Calculated properties

Calculations on orthorhombic tridymite (silica) (space group C2221, no. 20) with hybrid DFT (HSE06) yield a calculated smallest valence-to-conduction band gap at the same k-point of 7.408 eV. When SiO2 (P42/mnm) is measured, the optical gap is 8.75 eV (single crystal, 290 K, optical absorption threshold).
With DFT (PBEsol), we obtain for HfPtGe (space group P-62m) a lowest Γ-point phonon frequency excluding acoustic modes (imaginary reported as negative) of 18.09 cm⁻¹.